Cs12NbIn6As9 (P-1): theory against experiment

### Density
| source | value | notes |
|---|---|---|
| lab | 4.952 g/cm³ | triclinic, calculated from X-ray cell |
| r2SCAN+rVV10 | 4.98 g/cm³ | calculated |

### Volume
| source | value | notes |
|---|---|---|
| lab | 36.54 Å³/atom | 293 K, diffraction |
| r2SCAN+rVV10 | 36.36 Å³/atom | calculated |